DFT results

compound, space group, case, method, remark, result, expt.
GaAl2P3, "P3m1, no. 156", uniaxially strained by -1.6% along [0001], DFT-PBEsol, -, cell volume per atom 20 Å³ per atom, -
Zn3In, "R-3m, no. 166", -, GAM, doubtful: it relaxed to a cell whose proportions differ from the given one's by over 8%, cell volume per atom 19 Å³ per atom, -
ZrV2N3, "P4/nmm, no. 129", -, DFT-r2SCAN, -, DOS near EF (about ±0.4 eV) 0.693 states/eV per atom, -
NbRhPtAg, "I-4m2, no. 119", -, rMS-RPBEl, -, cell volume per atom 15 Å³ per atom, -
Zr2N2Te, "P6_3/mmc, no. 194", -2% equibiaxial strain in (0001), r2SCAN+rVV10, -, "DOS near EF (about ±0.2 eV) 0.102 states/eV per atom; strain-induced change in total energy 13.30 meV/atom; average in-plane normal stress (+ tensile, − compressive) -6.621 GPa", -
CaGeTe2, P4/mmm, -, PET-MAD-S 1.6 (machine-learned potential), -, Hill shear modulus 29.28 GPa; E_Hill 72.05 GPa; second-order elastic constant C11 83.16 GPa; second-order elastic constant C12 41.50 GPa; second-order elastic constant C13 7.41 GPa; second-order elastic constant C33 122.2 GPa, -
H2As2ZrO6, "P-3m1, no. 164", -, MACE-MPA-0+D3(BJ) (machine-learned potential), doubtful: it relaxed to a cell whose proportions differ from the given one's by over 8%, cell volume per atom 16 Å³ per atom, -
Na2B2ZrO6, "R-3m, no. 166", -, DFT-PBEsol, -, directionally averaged hole effective mass (harmonic mean) 1.718 m₀, -
ordered SnS0.2Se0.4Te0.4, "R3m, no. 160", keeping the Pb5SSe2Te2 lattice, HISS, -, calculated smallest direct gap 0.566 eV, -
ordered CuAlSe0.5S1.5, "C2, no. 5", uniaxially strained by +1% along [010], DFT (LDA), -, calculated smallest direct gap 1.526 eV, -
Hf3PtAl3Si2, P-62m, -, DFT-PBEsol, -, second-order elastic constant C33 218.1 GPa; second-order elastic constant C44 85.17 GPa; Poisson's ratio (Hill) 0.341; longitudinal sound speed in the polycrystalline material 4.712 km/s; transverse wave speed cT in a polycrystalline solid 2.315 km/s; elastic-constant Debye temperature TD 304.4 K, -
KNa2AuSe2, "Pnnm, no. 58", -, SevenNet-l3i5 (machine-learned potential), -, Hill shear modulus 7.10 GPa; E_Hill 18.88 GPa; Poisson's ratio (Hill) 0.329; longitudinal sound speed in the polycrystalline material 2.546 km/s; transverse wave speed cT in a polycrystalline solid 1.286 km/s; elastic-constant Debye temperature TD 140.8 K, -
TiNbZn2, "P4/mmm, no. 123", -, r2SCAN+D3(BJ), -, DOS near EF (about ±0.2 eV) 0.602 states/eV per atom; average Fermi velocity 4.344 10⁵ m/s, -
InSb, P4/nmm, -, HSE06+D3(BJ), -, calculated VBM–CBM gap 0.0 eV, InSb (F-43m): band gap 0.16 eV
Mg3AgCu2, P-3m1, -, DFT-r2SCAN, -, ρ(300 K) 4 μΩ-cm, -
RbLiI2, Immm, -, r2SCAN+D3(BJ)-ATM, doubtful, directionally averaged hole effective mass (harmonic mean) 0.967 m₀, -
NiTeSe, "Pmn2_1, no. 31", -, DFT-r2SCAN, -, DOS near EF (about ±0.2 eV) 0.544 states/eV per atom; isotropically averaged Drude plasma energy 3.818 eV; orientationally averaged ρλ figure of merit 16.92 10⁻¹⁶ Ω m², -
Ti3Sn, "Pm-3m, no. 221", uniaxially strained by +0.5% along [111], DFT-PBEsol, doubtful, average Fermi velocity 1.905 10⁵ m/s, -
GeClBr, "C2/m, no. 12", -, vdW-DF2, -, min. optical phonon freq. at Γ (imag. as negative) 36.15 cm^-1, -
Mg3Hf3Cu3ZnIn2, "Imm2, no. 44", -, PET-MAD-S 1.6 (machine-learned potential), -, "Hill shear modulus 40.08 GPa; E_Hill 104.9 GPa; ω_max(Γ) of the simulation cell 283.4 cm^-1; energy of mixing ΔE_mix (reference states: MgHfCuZn and MgHfCuIn, both in space group F-43m) -5.465 meV/atom; Poisson's ratio (Hill) 0.308; longitudinal sound speed in the polycrystalline material 4.111 km/s", -
CsPbBr3, R-3c, -, DFT-HSE06, -, formation energy -1.5 eV atom⁻¹, -
BiScSb2S6, "R3m, no. 160", -, optB88-vdW, doubtful: it includes the strain energy of another functional's geometry, formation energy -0.8 eV atom⁻¹, -
BaCaCdTe3, "Cmcm, no. 63", -, SevenNet-l3i5 (machine-learned potential), -, cell volume per atom 36 Å³ per atom, -
Sc2ZnGeO6, "R3, no. 146", -, DFT (LDA), -, cell volume per atom 10 Å³ per atom, -